Within LDA, c-BP (ε_[111] = +0.5%, uniaxial) is found to have an energy relative to the unstrained cell of 0.375 meV/atom and a uniaxial stress, positive in tension of 2.117 GPa.
Sr2PdSe3 (space group Immm) was studied in AM05, where its density of states within about 0.2 eV of the Fermi level equals 0.516 states/eV per atom.
Within PBE, MoC₂ (space group P6/mmm) (lattice fixed to that of MoB₂) is found to have a density of states within about 0.2 eV of the Fermi level of 0.704 states/eV per atom and a mean Fermi velocity of 5.814 10⁵ m/s.
zinc-blende GaSb (external pressure of 4 GPa) was studied in WC, where its hole mass (harmonic mean over directions) equals 0.061 m_e. When GaSb (F-43m) at ambient pressure is measured, the hole mass is 0.4 m_e (approximate).
Within PBEsol, AgGaTe2 (space group I-42d) is found to have a shear modulus (Hill average) of 18.12 GPa, a Young's modulus (Hill average) of 48.41 GPa, an elastic constant C11 of 65.69 GPa, an elastic constant C12 of 41.67 GPa and an elastic constant C13 of 41.48 GPa.
Within GW (G0W0@PBE), B1 TlCl is found to have a theoretical band gap of 3.46 eV. In the lab, TlCl (Pm-3m) shows a band gap of 3.2 eV (single crystal, luminescence excitation spectra).
InGaN2 (space group P-4m2) (+1% biaxial strain in the (110) plane) was studied in SevenNet-l3i5+D3(BJ) (machine-learned potential), where its energy relative to the unstrained cell equals 1.347 meV/atom and its mean in-plane stress, positive in tension equals 1.583 GPa.
Within PET-OMat-S (machine-learned potential), Ta₃Al₅ (space group P4/mmm) is found to have a shear modulus (Hill average) of 65.96 GPa, a Young's modulus (Hill average) of 171.1 GPa, an elastic constant C11 of 188.7 GPa, an elastic constant C12 of 143.4 GPa, an elastic constant C13 of 98.62 GPa and an elastic constant C33 of 206.7 GPa.
zinc-blende CdTe (space group F-43m) (+0.5% biaxial strain in the (001) plane) was studied in PBEsol, where its density equals 5.805 g/cm³, its mean distance to the nearest neighbour equals 2.815 Å, its shortest distance from Te to its first shell of neighbours equals 2.815 Å, its longest distance from Te to its first shell of neighbours equals 2.815 Å and its strain normal to the (001) plane equals -0.679 %. Experiment gives unstrained CdTe (cubic, F-43m) a density of 5.87 g/cm³ (300 K).
TiTaAl₂ (space group P4/mmm) was studied in LAK (remark: doubtful: it includes the strain energy of another functional's geometry), where its energy of formation equals -0.37 eV per atom.
Au3Cu (space group Pm-3m) was studied in PBEsol (remark: doubtful), where its density of states within about 0.2 eV of the Fermi level equals 0.244 states/eV per atom.
Within PBEsol+D3(BJ), LiBeSb (space group P4/nmm) (remark: doubtful) is found to have a mean electron mass of 0.26 electron masses.